{"compound": "PdZnIn", "space_group": "Pnma", "method": "r²SCAN", "calculated density [g/cm3]": 9.34, "energy above the convex hull of competing phases [meV per atom]": 50, "cohesive energy per atom [eV/atom]": 3.08, "electronic density of states at the Fermi level N(EF) [per eV per atom]": 0.28}
{"compound": "Pb15ZnZr16O48", "space_group": "Imm2", "method": "HSE", "calculated band gap with SOC [eV]": 3.74, "calculated density [g/cm3]": 7.76}
{"compound": "Cu2HgSnTeSe3", "space_group": "Cm", "method": "r²SCAN+rVV10", "calculated density [g/cm3]": 6.57, "energy above the convex hull of competing phases [meV per atom]": 31, "cohesive energy per atom [eV/atom]": 3.14}
{"compound": "C2H4N4", "space_group": "Cc", "method": "r²SCAN", "ΔHf [eV/atom]": 0.06}
{"compound": "Cu12TaO4(PO4)3", "space_group": "P3m1", "method": "r²SCANh", "magnetic moment per atom [μ_B/atom]": 0.00}
{"compound": "RbTlSe3", "space_group": "P21/c", "method": "r²SCANh", "ΔHf [eV/atom]": -0.63}
{"compound": "delafossite YCuO2", "space_group": "R-3m", "method": "r²SCAN", "calculated density [g/cm3]": 5.00, "energy above the convex hull of competing phases [meV per atom]": 21, "cohesive energy per atom [eV/atom]": 6.02}
{"compound": "AgMgGaSe3", "space_group": "Cm", "method": "HSE", "calculated Eg^dir [eV]": 1.32, "calculated band gap with SOC [eV]": 1.26}
{"compound": "Ti9O2N4", "space_group": "P-3c1", "method": "r²SCAN", "magnetic moment per atom [μ_B/atom]": 0.00}
{"compound": "Ca2AlTiSi2O9F", "space_group": "P1", "system": "(10-1) face", "method": "r²SCAN", "remark": "may be polar", "surface energy γ [J m-2]": 1.23}
{"compound": "Ni32GaB23", "space_group": "Pm", "system": "no spin", "method": "r²SCAN", "ΔHf [eV/atom]": -0.27}
{"compound": "NaTa3O8", "space_group": "P21/c", "method": "HSE", "calculated band gap [eV]": 5.20}
{"compound": "MgO", "space_group": "Fm-3m", "system": "H_i", "method": "r²SCAN, against HSE06's band edges", "donor ionization energy [eV]": 1.71, "deepest defect level measured from the nearest band edge [eV]": 1.71, "EA − EV [eV]": 4.84, "formation energy of interstitial H⁺ with the Fermi level at the valence band maximum (H2 gas reference) [eV]": -0.61}
{"compound": "BaCuScS3", "space_group": "Cmcm", "method": "r²SCAN", "calculated Eg^dir [eV]": 1.23, "expt.": "optical gap = 2.06 eV (at an unstated temperature, by diffuse reflectance, on a powder)"}
{"compound": "Hf5Se", "space_group": "C2/m", "method": "r²SCAN", "magnetic moment per atom [μ_B/atom]": 0.00}
{"compound": "BiInTa2O8", "space_group": "P2/c", "method": "r²SCAN", "bulk elastic modulus [GPa]": 163}
{"compound": "SmHfF7", "space_group": "P21/c", "method": "GW (G0W0 from r²SCAN)", "remark": "4f levels left out", "calculated band gap [eV]": 11.80}
{"compound": "Mn24ZrSi7O32F16", "space_group": "Cm", "method": "r²SCAN+U", "bulk elastic modulus [GPa]": 113}
{"compound": "Pb6SiO8", "space_group": "F-43m", "method": "r²SCAN+rVV10", "bulk elastic modulus [GPa]": 40}
{"compound": "Zn3TeS2", "space_group": "Cc", "system": "Mg_i", "method": "r²SCAN, against HSE06's band edges", "donor ionization energy [eV]": 0.85, "deepest defect level measured from the nearest band edge [eV]": 0.87}
{"compound": "Zr2AuBe2", "space_group": "P4/mbm", "method": "r²SCAN", "remark": "−2.87 eV and −2.87 eV on other faces", "DFT-r2SCAN adsorption energy of atomic fluorine [eV]": -3.142}
{"compound": "TiAs2", "space_group": "Pnnm", "method": "r²SCAN", "shear modulus G [GPa]": 75, "Young's modulus [GPa]": 185}
{"compound": "La4Cu3Sb8", "space_group": "I-42m", "method": "r²SCAN+rVV10", "magnetic moment per atom [μ_B/atom]": 0.00}
{"compound": "WTeSe", "space_group": "C2/m", "method": "r²SCAN+D4", "E_exf per unit area [meV/Å^2]": 18.5, "single-layer E_vac − E_VBM (E_vac − EF for a metal) [eV]": 4.694, "areal magnetization of an isolated monolayer [μB per nm²]": 0, "calculated Eg(monolayer) − Eg(bulk) [eV]": 0.00, "vacuum level offset ΔE_vac between the two sides of an isolated layer [eV]": 0.00}
{"compound": "tetragonal spinel LiZnNbO4", "method": "r²SCAN", "magnetic moment per atom [μ_B/atom]": 0.00}
{"compound": "Ba5Sb2O2", "space_group": "Ima2", "method": "r²SCAN", "calculated Eg^dir [eV]": 1.46}
{"compound": "Nb3B4", "space_group": "Immm", "system": "(112) face", "method": "r²SCAN", "surface energy γ [J m-2]": 2.77}
{"compound": "InMo7(P2O7)8", "space_group": "P-1", "method": "r²SCAN+U", "bulk elastic modulus [GPa]": 58}
{"compound": "ZnGeF6", "space_group": "Fm-3m", "method": "r²SCAN", "calculated density [g/cm3]": 3.80, "energy above the convex hull of competing phases [meV per atom]": 28, "cohesive energy per atom [eV/atom]": 3.95}
{"compound": "Mg36FeIr17", "space_group": "P4/mmm", "method": "r²SCAN", "calculated density [g/cm3]": 7.73, "energy above the convex hull of competing phases [meV per atom]": 40, "cohesive energy per atom [eV/atom]": 3.79, "electronic density of states at the Fermi level N(EF) [per eV per atom]": 0.29}
{"compound": "Sc5Te2", "space_group": "Cmcm", "method": "r²SCAN+rVV10", "calculated density [g/cm3]": 5.00, "energy above the convex hull of competing phases [meV per atom]": 43, "cohesive energy per atom [eV/atom]": 4.50, "electronic density of states at the Fermi level N(EF) [per eV per atom]": 0.77}
{"compound": "BiAl(BO3)2", "space_group": "R-3", "method": "r²SCAN", "bulk elastic modulus [GPa]": 172}